Simulation summary

| Compound | Symmetry | System | measured | Theory | Remark | Result |
|---|---|---|---|---|---|---|
| YRh2Ga2C | Fmmm, No. 69 | - | - | DFT-r2SCAN | - | density of states within about 0.4 eV of the Fermi level 0.558 states/eV per atom; highest zone-centre vibration of the computed cell 835.6 cm⁻¹ |
| MgZn4Te4Se | I-4, No. 82 | - | - | HLE16 | - | hole mass (harmonic mean over directions) 0.402 m_e |
| CaMn2P2 | P21/m | - | - | DFT-HSE06 | doubtful: it relaxed to a cell whose proportions differ from the given one's by over 8% | volume 20.6 Å³ per atom |
| alpha-molybdenum ditelluride | - | [1-100] axis strained uniaxially by +2.25% | unstrained MoTe2 (2H (α), P63/mmc): a = 3.522 Å; unstrained MoTe2 (P63/mmc): density 7.7 g/cm³ | rev-vdW-DF2 | - | lattice constant a 3.605 Å; lattice constant c 14.04 Å; density 7.486 g/cm³; mean distance to the nearest neighbour 2.739 Å; shortest distance from Te to its first shell of neighbours 2.739 Å; longest distance from Te to its first shell of neighbours 2.755 Å |
| B2 NiMn | - | - | volume 13.23 Å³/atom (diffraction) | DFT-r2SCAN | - | volume 12.5 Å³ per atom |
| Ba2Au3Ge | Pmm2, No. 25 | - | - | DFT-PBEsol | without LO-TO splitting | highest zone-center phonon frequency 198 cm⁻¹ |
| Sr4Sb3AsH4 | Cm | - | - | ωB97X | - | theoretical band gap 4.79 eV |
| ZnHg3SSeTe2 | Cm, No. 8 | - | - | MS2 | doubtful: it includes the strain energy of another functional's geometry | formation energy -0.23 eV per atom |
| Ga2AlNAs2 | Cm, No. 8 | - | - | SOGGA11 | - | volume 18.2 Å³ per atom |
| PdTe5 | Cmmm, No. 65 | at 1.5 GPa | - | rVV10 | doubtful | density of states within about 0.2 eV of the Fermi level 0.415 states/eV per atom |
| Cu2NiZrO4 | P2/m, No. 10 | - | - | PBEsol+U | - | largest spin moment on one atom 1.778 μB |
| TiTaSi2 | P2/m, No. 10 | - | - | DFT-PBEsol | - | transverse speed of sound in a polycrystal 2.293 km/s; elastic Debye temperature 312.3 K |